RbBrF$_{6}$ (rubidium hexafluorobromate) in R-3m was studied in r2SCAN, where its theoretical least direct gap equals 4.22 eV. Within r2SCAN+rVV10, PbReO$_{4}$Cl in Pmn2$_{1}$ is found to have a volume of 16.6 Å³/atom. In the lab, it shows a volume of 17.10 Å³/atom (173 K, diffraction). RbCd$_{4}$Sb$_{3}$ in P4/mmm was studied in r2SCAN+rVV10, where its net magnetic moment equals 0.00 μB/atom. vacancy-ordered double perovskite Rb2PdBr6 in Fm-3m was studied in r2SCAN+rVV10, where its net magnetic moment equals 0.00 μB/atom. Within PBEsol, HfAu$_{4}$ in I4/m is found to have a product of λ and the phonons' mean square energy of 21 meV² and a logarithmic mean energy of the phonons that couple of 8.9 meV. Mg$_{2}$Pd$_{4}$SnSi in R-3m was studied in r2SCAN, where its least plasma energy over polarisations equals 6.29 eV, its share of sunlight that a flat surface absorbs equals 31 %, its plasmonic quality −ε1/ε2 at 800 nm equals 3.86, its reflectance at 800 nm equals 89 %, its transmittance of daylight through a film 10 nm thick equals 71 % and its contrast of the reflectance between polarisations at 800 nm equals 0 points. Within Boltzmann equation in r2SCAN, RbScO$_{2}$ in P6$_{3}$/mmc (temperature: 300) is found to have a mean lattice thermal conductivity in r2SCAN at 300 K of 9 W/(m K), a lattice thermal conductivity in its worst direction at 300 K by the Boltzmann equation in r2SCAN of 7.15 W/(m K), a ratio of the best direction's lattice thermal conductivity to the worst's at 300 K by the Boltzmann equation in r2SCAN of 1.39, a mean width of the phonons, as a share of their frequency, at 300 K by the Boltzmann equation in r2SCAN of 2.4 % and a share of the lattice thermal conductivity that is tunnelling between modes at 300 K by the Boltzmann equation in r2SCAN of 2 %. L12 ZrRh$_{3}$ in Pm-3m was studied in linear response in PBEsol, where its electron-phonon coupling λ equals 0.39. LiIr in R3m was studied in PBEsol, where its phonon-limited resistivity at 300 K along the best direction, with spin-orbit coupling equals 10.71 μΩ cm, its ratio of the highest to the lowest resistivity by direction, with spin-orbit coupling equals 349.51, its phonon-limited resistivity at 77 K by Ziman's formula, with spin-orbit coupling equals 2.70 μΩ cm, its rise of the phonon-limited resistivity with temperature at 300 K, with spin-orbit coupling equals 0.358 % per K, its Drude lifetime of the electrons at 300 K, with spin-orbit coupling equals 10.3 fs and its plasma energy in PBEsol, with spin-orbit coupling equals 5.45 eV. Sc3SbO7 in R-3c was studied in r2SCAN, where its volume equals 12.2 Å³/atom. Within HSE06 with spin-orbit coupling, AtO$_{3}$H in P2$_{1}$2$_{1}$2$_{1}$ is found to have a band gap with spin-orbit coupling in HSE06 of 2.77 eV, a spin splitting at the valence edge in HSE06 of 99 meV, a spin splitting at the conduction edge in HSE06 of 84 meV, a Rashba coefficient of the conduction edge in HSE06 of 0.75 eV Å, a share of the conduction edge's spins on one axis in HSE06 of 100 % and an overall share of the conduction edge's spins on one axis in HSE06 of 100 %. Within phonons alone in r2SCAN, at 300 K, BaZnGaSn2 in I4mm is found to have a mean free path of electrons at 300 K in r2SCAN of 12.8 nm. BiCdO$_{2}$I in Cmcm was studied in r2SCAN+D4, where its net magnetic moment equals 0.00 μB/atom. Ca$_{4}$Mg$_{3}$Hg in Im-3m was studied in r2SCAN, where its share of sunlight that a flat surface absorbs equals 32 %, its plasmonic quality −ε1/ε2 at 555 nm equals 0.38, its reflectance at 555 nm equals 53 %, its transmittance of daylight through a film 10 nm thick equals 35 % and its contrast of the reflectance between polarisations at 555 nm equals 0 points. La3Pd4 in R-3 was studied in r2SCAN, where its volume equals 23.5 Å³/atom. Within r2SCAN+rVV10, CoPdTe4 in C2/m is found to have a formation energy of -0.26 eV/atom. CaCoSi2 in Cmcm was studied in r2SCAN, where its volume equals 16.6 Å³/atom. Cs$_{3}$Mn$_{2}$GeCl$_{9}$ in P6$_{3}$/mmc was studied in HSE06, where its theoretical least direct gap equals 4.28 eV. Ba$_{2}$SrO$_{3}$ in Immm was studied in r2SCAN+rVV10, where its net magnetic moment equals 0.00 μB/atom. Within r2SCAN+rVV10, LuCuTe$_{2}$ in R3m is found to have a density of 7.44 g/cm³, an energy above competing phases of 27 meV/atom and a cohesive energy of 4.40 eV/atom. La$_{6}$TeO$_{12}$ in R-3 was studied in r2SCAN, where its net magnetic moment equals 0.00 μB/atom. Within r2SCAN, from the optical spectrum, SrSn$_{4}$ in Cmcm is found to have a plasma energy of the free electrons of 5.47 eV. NaLi3SiO4 in P42/m was studied in r2SCAN, where its formation energy equals -2.50 eV/atom. Li5Sn2 in R-3m was studied in r2SCAN, where its net magnetic moment equals 0.00 μB/atom.